With DFT-r2SCAN, we obtain for Cd4ZnS3Te2 [Cm] a theoretical density of 5.179 g/cc, an avg. NN distance r_NN of 2.526 Å, a cell parameter a of 14.19 Å, a b of 4.294 Å, a c of 10.50 Å and a β (conventional cell) of 119.7 °. With DFT-r2SCAN, we obtain for V3GeSi5 [I4mm] a theoretical density of 5.240 g/cc, an avg. NN distance r_NN of 2.552 Å, a cell parameter a of 3.144 Å, a c of 23.46 Å and a ⟨d_NN⟩ (V site, 10-fold coordination) of 2.579 Å. Calculations on triclinic H₃Se₂ [P1] with rev-vdW-DF2 yield a theoretical density of 3.175 g/cc, an avg. NN distance r_NN of 1.502 Å, a cell parameter a of 4.208 Å, a b of 5.521 Å, a c of 7.554 Å and a first-shell ⟨d⟩ at the Se site of 1.504 Å. Calculations on Ca2Ni4AgBi3 [P-4m2] with DFT-r2SCAN yield a theoretical density of 8.493 g/cc, an avg. NN distance r_NN of 2.719 Å, a cell parameter a of 4.473 Å, a c of 10.26 Å and a first-shell ⟨d⟩ at the Bi site of 2.585 Å. With DFT-r2SCAN, we obtain for rhombohedral PbCd₄Te₅ [R3̄m] a theoretical density of 7.332 g/cc, an avg. NN distance r_NN of 3.060 Å, a cell parameter a of 4.357 Å, a c of 53.52 Å and a ⟨d_NN⟩ (Pb site, 6-fold coordination) of 3.216 Å. Calculations on monoclinic Sn₃Ge₅Se₈ [Cm] (Cm-type order, 25% pairs of dissimilar atoms) with r2SCAN+rVV10 yield a theoretical density of 5.587 g/cc, an avg. NN distance r_NN of 2.598 Å, a cell parameter a of 9.059 Å, a b of 7.865 Å, a c of 11.27 Å and a β (conventional cell) of 90.25 °. Calculations on orthorhombic Ni₆PdIr₂Mn₃ [Pmm2] with DFT-PBEsol yield a theoretical density of 11.81 g/cc, an avg. NN distance r_NN of 2.524 Å, a cell parameter a of 3.592 Å, a b of 3.636 Å, a c of 10.85 Å and a ⟨d_NN⟩ (Mn site, 12-fold coordination) of 2.556 Å. With DFT-HSE06, we obtain for ZnIn3AsTe4 [P1] (P1 order with 39% unlike pairs) a theoretical density of 5.558 g/cc, an avg. NN distance r_NN of 2.658 Å, a cell parameter a of 7.585 Å, a b of 7.590 Å and a c of 11.59 Å. Calculations on tetragonal Pd₂Ti₂ZrHf [P4mm] with DFT-r2SCAN yield a theoretical density of 8.972 g/cc and an avg. NN distance r_NN of 2.805 Å. Calculations on monoclinic Zn₆Hg₂SeSTe₆ [Cm] with DFT-HSE06 yield a theoretical density of 6.064 g/cc, an avg. NN distance r_NN of 2.583 Å, a b of 4.333 Å, a c of 7.499 Å, a β (conventional cell) of 95.05 ° and a ⟨d_NN⟩ (Hg site, 4-fold coordination) of 2.691 Å. Calculations on ZrPtPb [F-43m] with DFT-HSE06 yield a theoretical density of 12.28 g/cc, an avg. NN distance r_NN of 2.788 Å, a cell parameter a of 6.439 Å and a ⟨d_NN⟩ (Zr site, 4-fold coordination) of 2.788 Å. With DFT-r2SCAN, we obtain for Ge3Sn4 [C2/m] a theoretical density of 6.562 g/cc, an avg. NN distance r_NN of 2.849 Å, a cell parameter a of 7.146 Å, a b of 4.129 Å, a c of 12.12 Å and a β (conventional cell) of 101.5 °. With DFT-PBEsol, we obtain for tetragonal Be₅Hg₂S₇ [I4̄m2] a theoretical density of 4.718 g/cc, an avg. NN distance r_NN of 2.200 Å, a cell parameter a of 3.552 Å, a c of 37.42 Å and a ⟨d_NN⟩ (Be site, 4-fold coordination) of 2.123 Å. With rev-vdW-DF2, we obtain for tetragonal NdOBiS₂ [P4/nmm] a theoretical density of 6.605 g/cc, an avg. NN distance r_NN of 2.509 Å, a cell parameter a of 3.979 Å, a c of 13.76 Å and a ⟨d_NN⟩ (Nd site, 4-fold coordination) of 2.320 Å. In the lab, NdOBiS2 (P4/nmm) shows a = 3.996, c = 13.464 Å (tetragonal P4/nmm). Calculations on monoclinic InAu₂Sb [P2₁/m] (P21/m-type order, 40% pairs of dissimilar atoms) with DFT-r2SCAN yield a theoretical density of 11.88 g/cc and an avg. NN distance r_NN of 2.777 Å. With DFT-r2SCAN, we obtain for GeSnSTe [P2/m] a theoretical density of 5.673 g/cc, an avg. NN distance r_NN of 2.876 Å, a cell parameter a of 7.192 Å, a b of 4.183 Å, a c of 7.254 Å and a β (conventional cell) of 109.7 °. Calculations on monoclinic Bi₄Ga₂MgSrBa [Cm] with DFT-r2SCAN yield a theoretical density of 7.251 g/cc, an avg. NN distance r_NN of 3.013 Å, a cell parameter a of 17.04 Å, a b of 4.944 Å, a c of 7.162 Å and a β (conventional cell) of 111.6 °. With DFT-PBEsol, we obtain for Rb2KHoF6 [I4/m] a theoretical density of 4.167 g/cc, an avg. NN distance r_NN of 2.342 Å, a cell parameter a of 6.433 Å, a c of 9.417 Å and a ⟨d_NN⟩ (K site, 6-fold coordination) of 2.566 Å. Calculations on Sc2Ir11AuIn2 [I4/mmm] with DFT-PBEsol yield a theoretical density of 17.96 g/cc, an avg. NN distance r_NN of 2.769 Å, a cell parameter a of 5.551 Å, a c of 15.79 Å and a ⟨d_NN⟩ (Ir site, 12-fold coordination) of 2.781 Å. Calculations on SnWSSe3 [Pm] with r2SCAN+rVV10 yield a theoretical density of 6.659 g/cc, an avg. NN distance r_NN of 2.495 Å, a cell parameter a of 5.885 Å, a b of 3.578 Å, a c of 6.773 Å and a β (conventional cell) of 91.92 °. Calculations on orthorhombic TaYN₂O [Pmc2₁] (at 20 GPa) with DFT-HSE06 yield a theoretical density of 9.110 g/cc, an avg. NN distance r_NN of 2.004 Å, a minimum first-shell distance around N of 1.904 Å, a largest N–ligand distance in the first coordination shell of 2.000 Å and a volume strain ε_V of -11.66 %. Calculations on tetragonal Na₂TeO₄ [I4/mmm] with DFT-PBEsol yield a theoretical density of 4.288 g/cc, an avg. NN distance r_NN of 2.000 Å, a cell parameter a of 3.912 Å, a c of 12.02 Å and a ⟨d_NN⟩ (Na site, 9-fold coordination) of 2.691 Å. As measured, Na2TeO4 (orthorhombic, Pbcn) has a density of 4.28 g/cm³ (measured density). Calculations on In2AgP [Cmcm] with DFT-PBEsol yield a theoretical density of 7.165 g/cc, an avg. NN distance r_NN of 2.590 Å, a cell parameter a of 10.36 Å, a b of 5.939 Å, a c of 5.552 Å and a ⟨d_NN⟩ (In site, 15-fold coordination) of 3.349 Å. With DFT-r2SCAN, we obtain for monoclinic FeZrLuGe₂ [C2/m] a theoretical density of 8.855 g/cc, an avg. NN distance r_NN of 2.521 Å, a cell parameter a of 10.13 Å, a b of 4.040 Å, a c of 9.820 Å and a β (conventional cell) of 119.3 °.